Task: estimate the MACE-MPA-0 (machine-learned potential) result for Ga2AlSbAs2 [Imm2].
Answer: volume 26 Å³/atom

Task: estimate the LDA result for ordered W0.5Mo0.5Se2 [P-6m2].
Answer: volume 20 Å³/atom

Task: estimate the r2SCAN+D3(BJ) result for cubic LaAlO3 (-3% uniaxial strain along [110]).
Answer: volume 11 Å³/atom
Experiment gives unstrained LaAlO3 (Pm-3m) a volume of 11.08 Å³/atom (diffraction).

Task: estimate the PBE+D3 result for zinc-blende LiCl.
Answer: volume 20 Å³/atom
As measured, LiCl (Fm-3m) has a volume of 17.00 Å³/atom (diffraction).

Q: What does GGA-PBEsol give for Sn2SiGeO8 [Pmmm]?
A: The volume is 11 Å³/atom.

Q: What does PET-OMat-S+D3(BJ) (machine-learned potential) give for AlBNP [P-6m2] (-0.8% biaxial strain in the (0001) plane)?
A: The volume is 14 Å³/atom.

Task: estimate the LAK result for InGa2N3 [Imm2].
Answer: volume 13 Å³/atom

Task: estimate the rSCAN result for SrAl2B2O7 [R32].
Answer: volume 14 Å³/atom
In the lab, SrAl2B2O7 (R32) shows a volume of 13.84 Å³/atom (diffraction).